Within PET-OMAD-S (machine-learned potential), Sc2Pt3Si2 (space group Pbam) (+0.75% biaxial strain in the (010) plane) is found to have a volume per atom of 15.9 A^3/atom. Measurements on unstrained Sc2Pt3Si2 (Pbam) find a volume of 15.87 Å³/atom (298 K, diffraction). Within PBE, B2 MgAg (space group Pm-3m) (-1.5% biaxial strain in the (001) plane) is found to have a density of electronic states g(E) within roughly 0.2 eV on either side of the Fermi level of 0.282 states/eV per atom, a mean magnitude of the group velocity on the Fermi surface of 12.62 10⁵ m/s, a strain energy of 2.540 meV atom⁻¹ and a mean in-plane stress σ$_{∥}$ (positive = tensile) of -1.289 GPa. CuAu-ordered GaP$_{0.5}$As$_{0.5}$ (space group P$\bar{4}$m2, #115) (biaxial ε$_{∥}$ = -1%, (001) plane) was studied in PBE, where its lowest optical phonon frequency at Γ (imaginary shown as negative) equals 84.29 1/cm. Within PBEsol, TiW$_{3}$N$_{2}$ (space group Imm2, #44) is found to have a calculated band-gap energy of 0.00 eV. Within PET-OMAD-S (machine-learned potential), ordered KBeAs$_{0.5}$P$_{0.5}$ (space group P$\bar{6}$m2, #187) is found to have a bulk modulus B$_{0}$ of 43 GPa. Within PBE, ordered Mg$_{0.8}$Cd$_{0.2}$O (space group Immm, #71) (remark: doubtful: the cell isn't fully relaxed) is found to have a directional harmonic mean hole mass ⟨1/m$_{h}$*⟩⁻¹ of 1.844 m₀. BaPbHf$_{2}$O$_{6}$ (space group P4/mmm, #123) was studied in HSE06, where its calculated band-gap energy equals 4.74 eV. Al (aluminum) (space group Fm$\bar{3}$m, #225) (P = 12 GPa) was studied in PBEsol, where its volume per atom equals 14.4 A^3/atom. Experiment gives Al (Fm-3m) at ambient pressure a volume of 16.60 Å³/atom (diffraction). Within r2SCAN+rVV10, InScS$_{3}$ (space group P6$_{3}$/mmc, #194) is found to have a conduction-band effective mass of 1.03 m₀. BeZn$_{3}$S$_{4}$ (space group P3m1, #156) was studied in PBEsol, where its calculated band-gap energy equals 2.57 eV. Within LDA, W$_{2}$MoNbS$_{8}$ (space group P3m1, #156) (P = 4 GPa) is found to have a volume per atom of 16.3 A^3/atom. Ba2ZrTiO6 (space group Fm-3m) (started as R3m) was studied in HSE06, where its calculated band-gap energy equals 3.86 eV. Experiment gives Ba2ZrTiO6 (alloy, Pm-3m) a band gap of 3.3 eV (diffuse reflectance). Within PBE, YSc$_{6}$AlN$_{8}$ (space group C2/m, #12) (-0.8% [001] uniaxial strain) is found to have a volume per atom of 11.6 A^3/atom. Within SevenNet-l3i5 (machine-learned potential), CaCdF$_{4}$ (space group Cmmm, #65) is found to have a heat of formation of -3.09 eV per atom. ordered Sn$_{0.5}$Ge$_{0.5}$Se$_{0.25}$Te$_{0.75}$ (space group Pm, #6) (+1% biaxial strain in (001), no Poisson relaxation) was studied in GW (G0W0 from PBE), where its calculated lowest direct bandgap equals 0.805 eV. Within r²SCAN, LiCrMn3O8 (space group P-1) is found to have a calculated band-gap energy of 0.47 eV. Within PBEsol+D3(BJ), CaCd$_{5}$O$_{6}$ (space group P$\bar{6}$2m, #189) (remark: doubtful: the gap is so narrow that the bands may be crossed or inverted) is found to have a calculated lowest direct bandgap of 0.561 eV. 2H-SiC (space group P63mc) was studied in PET-MAD-S 1.6 (machine-learned potential) (remark: without LO-TO splitting), where its highest Γ-point phonon frequency equals 828 1/cm. In the lab, SiC (3C (zinc blende), F-43m) shows a highest zone-centre phonon of 797.5 cm⁻¹ (292 K, FTIR reflectance). Within PW91, ordered ZnS$_{0.5}$Se$_{0.5}$ (space group P3m1, #156) (biaxial ε$_{∥}$ = +2%, (0001) plane) is found to have a conduction-band effective mass of 0.13 m₀. Within PBE, rock-salt cesium chloride is found to have a calculated band-gap energy of 4.78 eV. Measurements on CsCl (Pm-3m) find a band gap of 8.3 eV. Within LDA, Ge5SSeTe3 (space group Cm) (+2% uniaxial strain along [010]) (remark: doubtful: the gap is so narrow that the bands may be inverted) is found to have a directional harmonic mean hole mass ⟨1/m$_{h}$*⟩⁻¹ of 0.133 m₀. zinc-blende indium(III) arsenide (space group F$\bar{4}$3m, #216) (biaxial ε$_{∥}$ = -3%, (001) plane) was studied in SCAN, where its volume per atom equals 27.3 A^3/atom. Experimentally, unstrained InAs (F-43m) has a volume of 27.79 Å³/atom (diffraction). Within r2SCAN+rVV10, SnPBr (space group P3m1) is found to have a calculated lowest direct bandgap of 1.358 eV. Within PBEsol, ordered Ta$_{1.5}$Nb$_{0.5}$O$_{5}$ (space group Amm2, #38) (+0.5% [100] uniaxial strain) is found to have a volume per atom of 17.3 A^3/atom.